Bi2Sb2SeS3Te2, 2D sheet by DFT-HSE06 → calculated energy band gap 1.55 eV
Ga4GeSe8 [C2/m] by HSE06@PBE → calculated energy band gap 0.67 eV
SnTiZr2S8 [C2/c] by DFT (LDA) → calculated energy band gap 0.00 eV
CaI2 (calcium iodide) [P63mc] by HSE06@PBE → calculated energy band gap 4.61 eV [measured: CaI2 (P-3m1): band gap 6.0 eV]
NiRuGe2 [Pmn21], at 15 GPa by DFT-PBEsol → calculated energy band gap 0.00 eV
Sr2ZrSnO6 [C2/m] by r2SCAN+rVV10 → calculated energy band gap 4.40 eV
tetragonal LaOF [P4/nmm] by HSEsol → calculated energy band gap 6.09 eV
MgO (magnesium oxide) [F-43m] by DFT-PBEsol → calculated energy band gap 3.51 eV [measured: MgO (phase not stated): band gap 7.8 eV (bulk value, approximate)]
TiSSe, sheet, on the lattice of SnSSe by DFT-PBEsol → calculated energy band gap 0.31 eV
ZnCdTe2 [P3m1] by PBEsol0 → calculated energy band gap 2.04 eV
β-chromium phosphate, +3% biaxial strain in the (001) plane by PBE0 (remark: not the ground state) → calculated energy band gap 4.21 eV
Ca3Au8 [Im-3m] by SCAN → calculated energy band gap 0.00 eV
LaAlO3 [P21/m] by PW91 → calculated energy band gap 4.51 eV [measured: LaAlO3 (R-3c): band gap 5.6 eV (single crystal, optical measurement)]
rock-salt zirconium nitride [Fm-3m], +4.5% biaxial strain in the (110) plane by DFT-r2SCAN → calculated energy band gap 0.00 eV [measured: unstrained ZrN (Fm-3m): band gap 0 eV (a metal, no gap)]
AlGaN2 [P3m1], -2.25% uniaxial strain along [0001] by HSE06@PBE → calculated energy band gap 4.08 eV
Cu2AgNi [I-4m2], -2.4% uniaxial strain along [110] by DFT (LDA) → calculated energy band gap 0.00 eV